Simulation summary

[GGA-PBEsol] zircon-type lutetium orthovanadate (space group I4_1/amd): lowest zone-centre optic mode frequency (negative when imaginary) = 92.97 cm⁻¹
[LDA] Li2O (space group Fm-3m), +4.5% uniaxial strain along [111]: calculated band gap Eg = 4.88 eV [expt.: unstrained Li2O (Fm-3m): optical gap 6.6 eV (optical absorption)]
[PET-OMat-S (machine-learned potential)] Mo2 Ni1 Ru1 (space group Pmm2): E_form = 0.02 eV/atom
[r²SCAN] Ge1 Pb1 Si2 Sn4 (space group I-4): E_form = 0.14 eV/atom
[SG4] WSn (space group I4/mmm): atomic volume = 20.2 A^3/atom
[GGA-PBEsol] zinc telluride (ZnTe) (space group P6_3/mmc): atomic volume = 22.9 A^3/atom [expt.: ZnTe (F-43m): volume 28.22 Å³/atom (diffraction)]
[MACE-MPA-0 (machine-learned potential)] TiMnRhSi (space group F-43m): lowest zone-centre optic mode frequency (negative when imaginary) = 235.5 cm⁻¹
[GW (G₀W₀@HSE06)] cadmium cyanamide (CdCN2) (space group R-3m), +1% biaxial strain in (0001), no Poisson relaxation: calculated band gap Eg = 4.16 eV
[PET-OMAD-S (machine-learned potential)] Hf2 In1 Mg1 (space group C2/m): atomic volume = 20.7 A^3/atom
[MACE-MPA-0 (machine-learned potential)] Cu5 Sn2 (space group P4/mmm) (remark: without LO-TO splitting): highest Γ-point phonon frequency = 194 cm⁻¹
[PET-OMat-S (machine-learned potential)] Co3 Mo1 Ru3 Ti1 (space group P4mm): Voigt–Reuss–Hill shear modulus = 107.7 GPa, aggregate Young's modulus Y (VRH) = 278.9 GPa, C11 = 314.0 GPa, C12 = 173.9 GPa, C13 = 185.7 GPa, C33 = 322.5 GPa
[EAM (force field)] Mo5 Ta3 (space group C2): atomic volume = 16.4 A^3/atom
[PET-OMAD-S (machine-learned potential)] chalcopyrite MgSiAs2 (space group I-42d): atomic volume = 23.4 A^3/atom
[GGA-PBEsol] Ga2NAs (space group P3m1), +1.5% biaxial strain in the (11-20) plane: lowest zone-centre optic mode frequency (negative when imaginary) = 48.12 cm⁻¹
[PET-MAD-S 1.6 (machine-learned potential)] As1 Ga1 In2 P2 (space group I-4m2): lowest zone-centre optic mode frequency (negative when imaginary) = 57.12 cm⁻¹
[LDA] magnesium tin nitride (MgSnN2) (space group I-42d), +2% [100] uniaxial strain: calculated band gap Eg = 1.01 eV [expt.: unstrained MgSnN2 (alloy, Fm-3m): band gap 2.3 eV]
[GGA-PBEsol] Pt1 Rh2 (space group I4/mmm): room-temperature resistivity = 6.3 micro-ohm cm
[LDA] Bi1 K2 S4 Y1 (space group P2/m): lowest zone-centre optic mode frequency (negative when imaginary) = 65.83 cm⁻¹
[vdW-DF3-opt2] Ca1 Ge1 La2 O1 (space group P4/mmm): calculated band gap Eg = 0.00 eV
[v2-sregTM] Zr2TiPd2In3 (space group Amm2): density of states N(E) averaged over approximately EF ± 0.2 eV = 0.742 states/eV per atom, largest atomic spin magnetic moment = 0.367 μB
[LDA] Ag1 Ni4 Zr1 (space group F-43m): density of states N(E) averaged over approximately EF ± 0.2 eV = 0.641 states/eV per atom
[r2SCAN+D4+SOC] ordered Ba0.5Sr0.5AgP (space group P-3m1): atomic volume = 24.4 A^3/atom
[SOGGA] ordered Rb0.5K0.5Br (space group Fm-3m): lowest zone-centre optic mode frequency (negative when imaginary) = 81.40 cm⁻¹
[LDA] Br2 Cl2 Cs2 Pt1 (space group Pmm2) (remark: doubtful): hole effective mass (harmonic mean over directions) = 4.271 m0
[HISS] Ca2 Ga1 Pd1 Rh1 (space group Imm2): density of states N(E) averaged over approximately EF ± 0.2 eV = 0.319 states/eV per atom
[r²SCAN] Cs2SnCl2I2 (space group I4/mmm): unit-cell edge length a = 5.611 Å, unit-cell parameter c = 19.12 Å, ρ = 3.912 g/cm³, mean nearest-neighbour distance = 3.180 Å [expt.: a = 5.59, b = 5.59, c = 18.898 Å (single crystal, 293 K, single-crystal X-ray diffraction)]
[HSE] Ag1 Cs1 O2 (space group C2/c): calculated lowest direct band-gap energy E_dir = 3.176 eV
[Stillinger-Weber (force field)] Cd3Hg2Zn2Se7 (space group R3m): incompressibility = 57 GPa
[HSE] ordered In0.25Ga0.5Al0.25P (space group I-4): calculated lowest direct band-gap energy E_dir = 2.368 eV
[HSE] TaVGe (space group P4/nmm): density of states N(E) averaged over approximately EF ± 0.4 eV = 0.393 states/eV per atom
[GGA-PBEsol] ordered Sn0.125Ge0.875 (space group Pmm2) (remark: without LO-TO splitting): highest Γ-point phonon frequency = 276 cm⁻¹ [expt.: Sn0.125Ge0.875 (alloy, diamond cubic, biaxially strained, Fd-3m): highest zone-centre phonon 295 cm⁻¹ (film, 125 K, Raman spectroscopy)]
[HSE03] Ca1 Cu1 N1 P1 (space group P4/nmm): calculated band gap Eg = 0.00 eV